We ran HSE06@PBE on KLaSn$_{2}$O$_{6}$ (No. 123) and found that its calculated energy band gap is 2.74 eV.

When SnHfS$_{4}$ (No. 164) (same cell size and shape as SnPtS$_{4}$) is calculated with HSEsol, the calculated E$_{g}$ (direct) is 2.144 eV.

When PtPdNi$_{2}$Si$_{4}$ (No. 6) (+1% equibiaxial strain in (010)) is calculated with LDA, the longest Pd bond length in the first coordination shell is 2.847 Å and the lattice strain Δd/d$_{0}$ of the (010) planes is -1.283 %.

We ran r2SCAN+D3(BJ) on Ga$_{2}$PAs (No. 46) (remark: doubtful: it includes the strain energy of another functional's geometry) and found that its ΔE vs. P$\bar{4}$m2 order is 0.743 meV/atom.

We ran PET-OMAD-S (machine-learned potential) on AuCu2AsSe3S (Cm) (+3% uniaxial strain along [001]) and found that its cell volume per atom is 21.5 A^3/atom.

We ran PET-OMat-S (machine-learned potential) on NaNbO$_{2}$ (No. 194) and found that its elastic modulus C$_{44}$ is 44.74 GPa.

When ZrAs (Fm-3m) (+1.5% biaxial strain in the (001) plane, other dimensions held) is calculated with GGA-PBE, the near-Fermi-level density of states (DOS, window half-width ≈ 0.2 eV) is 0.540 states/eV per atom, the Fermi velocity averaged over the Fermi surface is 6.914 10⁵ m/s and the mean biaxial stress (tension positive) is 4.321 GPa.

We ran MACE-MPA-0 (machine-learned potential) on Ag$_{9}$In$_{2}$Sn (No. 10) and found that its min. optical phonon freq. at Γ (imag. as negative) is 37.22 cm-1.

When ScAl$_{5}$N$_{6}$ (No. 155) is calculated with LAK (remark: doubtful: it includes the strain energy of another functional's geometry), the enthalpy of formation is -1.51 eV/atom.

When AlGa2N3 (Cmc21) (+3.6% uniaxial strain along [010]) is calculated with GGA-PBEsol, the min. optical phonon freq. at Γ (imag. as negative) is 150.8 cm-1, the average high-frequency dielectric constant is 5.420 and the static refractive index n(0) averaged over directions is 2.328.

When SrFe$_{2}$Mn$_{2}$O$_{8}$ (No. 148) is calculated with PBE+U, the cell volume per atom is 13.6 A^3/atom.

We ran LDA on VSn$_{3}$S$_{7}$Se (No. 156) and found that its near-Fermi-level density of states (DOS, window half-width ≈ 0.4 eV) is 0.308 states/eV per atom, its DOS spin polarization near E$_{F}$ is 64.72 % and its largest atomic spin magnetic moment is 1.089 μ_B.

We ran SCAN on In$_{2}$GaAl$_{3}$P$_{3}$As$_{3}$ (No. 8) and found that its calculated E$_{g}$ (direct) is 1.713 eV.

When TiMo$_{3}$ (No. 166) is calculated with GGA-PBEsol, the near-Fermi-level density of states (DOS, window half-width ≈ 0.2 eV) is 0.789 states/eV per atom, the Fermi velocity averaged over the Fermi surface is 5.402 10⁵ m/s, the Voigt–Reuss–Hill shear modulus is 83.99 GPa, the E$_{Hill}$ is 225.2 GPa, the elastic modulus C$_{11}$ is 353.8 GPa and the elastic modulus C$_{12}$ is 166.2 GPa.

When Ba3Ti2SnO9 (Cmmm) (at 10 GPa) is calculated with PBEsol+U, the cell volume per atom is 12.6 A^3/atom.

When MgHgO$_{2}$ (No. 38) is calculated with GGA-PBE, the enthalpy of formation is -1.31 eV/atom.

We ran GGA-PBEsol on Y$_{6}$ScAlN$_{8}$ (No. 12) (remark: doubtful: the gap is so narrow that the bands may be crossed or inverted) and found that its calculated E$_{g}$ (direct) is 0.371 eV.

We ran GGA-PBE on MgSnN$_{2}$ (No. 156) (same cell size and shape as MgGeN$_{2}$) and found that its Voigt–Reuss–Hill shear modulus is 48.72 GPa, its E$_{Hill}$ is 136.1 GPa, its elastic modulus C$_{11}$ is 314.5 GPa, its elastic modulus C$_{12}$ is 193.9 GPa and its elastic modulus C$_{13}$ is 158.6 GPa.

When YCuF2Cl2 (P4mm) is calculated with PET-MAD-S 1.6 (machine-learned potential) (remark: doubtful: it includes the strain energy of another functional's geometry), the enthalpy of formation is -2.56 eV/atom.

We ran EAM (force field) on Fe$_{2}$PtNi (No. 65) and found that its cell volume per atom is 11.8 A^3/atom.

We ran PBE+D3 on rock-salt LiCl (No. 225) and found that its average high-frequency dielectric constant is 2.948, its static refractive index n(0) averaged over directions is 1.717 and its birefringence Δn (n$_{e}$ − n$_{o}$) is 0.000. Experiment gives LiCl (Fm-3m) an electronic permittivity of 2.7 (table mostly at 300 K) and a refractive index of 1.66 (rocksalt, single crystal).

When TiTaO$_{4}$ (No. 113) is calculated with SCAN, the net magnetization is 0.17 Bohr magnetons per atom.

When Hf$_{3}$TiO$_{8}$ (No. 115) is calculated with HSE, the calculated energy band gap is 3.85 eV.

We ran HSE06@PBE on a 2D slab of In$_{3}$GaTe$_{4}$ and found that its VBM depth below vacuum is 5.76 eV.

When Fe$_{2}$Co$_{3}$Au$_{3}$ (No. 47) (at p = 16 GPa) is calculated with EAM (force field), the cell volume per atom is 12.3 A^3/atom.

When CdZnSe2 (P3m1) is calculated with GGA-PBE, the direction-averaged hole mass m$_{h}$ (harmonic mean) is 0.211 m₀.

We ran PBEsol+D3(BJ) on Cd$_{2}$SeS (No. 115) and found that its B$_{0}$ is 62 GPa.

We ran GGA-PBE on WC-type VN (No. 187) and found that its cell volume per atom is 8.6 A^3/atom. In the lab, VN (Fm-3m) shows a volume of 8.77 Å³/atom (diffraction).

When Hf$_{3}$V$_{3}$Al$_{6}$C$_{10}$ (No. 164) is calculated with GGA-PBEsol, the near-Fermi-level density of states (DOS, window half-width ≈ 0.4 eV) is 0.225 states/eV per atom.

When BaNi2PAs (P4mm) (+1.6% uniaxial strain along [110]) is calculated with GGA-PBE, the lattice parameter along the a axis is 3.984 Å, the c-axis lattice parameter is 6.159 Å, the theoretical density is 6.127 g/cm³, the average distance from each atom to its closest neighbor is 2.520 Å, the shortest Ba–neighbor distance in the first coordination shell is 3.313 Å and the longest Ba bond length in the first coordination shell is 3.984 Å.

When SnSi4 (Cm) (+0.5% biaxial strain in the (010) plane) is calculated with MACE-MPA-0 (machine-learned potential), the cell volume per atom is 23.3 A^3/atom.

We ran r²SCAN on Ta2WCN2 (Amm2) (+2.4% (100) biaxial strain) and found that its near-Fermi-level density of states (DOS, window half-width ≈ 0.2 eV) is 0.049 states/eV per atom.